Computed values

Compound & Space group & Theory & Volume [Å3/atom] & experiment \\
\hline
ScInS$_{2}$ & P$\bar{3}$m1 & SCAN & 23 & - \\
rutile tungsten(IV) oxide & - & PBEsol & 11 & WO2 (P21/c): volume 11.09 Å³/atom (diffraction) \\